Simulation summary

1. LaHfO2N (Ima2, #46): r2SCAN net magnetic moment μ 0.00 μB/atom
2. Bi3SbI2Br2 (Cm, #8): r2SCAN+rVV10 mean atomic volume 36.2 Å^3/atom
3. Ba4Bi2O (I-42d, #122): r2SCAN+rVV10 mean atomic volume 39.2 Å^3/atom
4. Ba3TeO6 (Fm-3m, #225): r2SCAN calculated band-gap energy 4.43 eV
5. RbGeCl3 (R3c, #161): HSE06 calculated minimum vertical gap between the valence and conduction bands 2.70 eV; vs observed: RbGeCl3 (P21/m): optical gap 3.9 eV (powder, UV-visible absorption edge)
6. CaBe2N2 (Pnma, #62): r2SCAN ΔHf -1.12 eV per atom
7. K4NaMn6Sb6 (I4/mmm, #139): PBE net magnetic moment μ 0.00 μB/atom
8. Re3S2I3Br2 (P-1, #2), spin-restricted: PBE mean atomic volume 37.4 Å^3/atom